GGA-PBE predicts that TaSbO5 (Pm, monoclinic) (+1.6% biaxial strain in (100), no Poisson relaxation) has a hole eff. mass (directional harmonic avg.) of 2.030 m_0.
MACE-MPA-0 (machine-learned potential) predicts that TaNb4N5 (C2/m) (at 10 GPa) has a mean atomic volume of 10.8 Å3/atom.
GW (G₀W₀@PBE) predicts that 4H-germanium carbide (P63mc, hexagonal) has a calculated minimum vertical band gap of 4.091 eV.
GGA-PBE predicts that CsLaMoO5 (P4/nmm, tetragonal) (at 3 GPa) has a mean atomic volume of 18.0 Å3/atom.
WC predicts that HfSnO4 (Pnc2) (remark: doubtful: it includes the strain energy of another functional's geometry) has a heat of formation of -2.65 eV/atom.
GGA-PBEsol predicts that PbSnSbCl (R3m, rhombohedral) (-1% (0001) biaxial strain) (remark: without LO-TO splitting) has a highest-frequency Γ mode without LO–TO splitting of 135 1/cm.
When GaPO4 (C2221) at ambient pressure is measured, the volume is 13.89 Å³/atom (diffraction). GGA-PBE predicts that gallium phosphate (P3121, trigonal) (at 15 GPa) has a mean atomic volume of 10.6 Å3/atom.
LDA gives SrMg (Pm-3m, cubic) (at 4 GPa) a mean atomic volume of 29.1 Å3/atom.
LAK gives a sheet of Bi2Te3 a lowest Γ-point phonon frequency excluding acoustic modes (imaginary reported as negative) of 26.13 1/cm.
PET-OMat-S (machine-learned potential) gives Zn3Ge (I4/mmm) a mean atomic volume of 16.4 Å3/atom.
WC predicts that ordered Zr0.5Ti1.5VN3 (Pmm2, orthorhombic) (remark: doubtful: it includes the strain energy of another functional's geometry) has a heat of formation of -1.59 eV/atom.
PET-OMat-S (machine-learned potential) predicts that TaNBr (Cmmm, orthorhombic) has a mean atomic volume of 17.5 Å3/atom.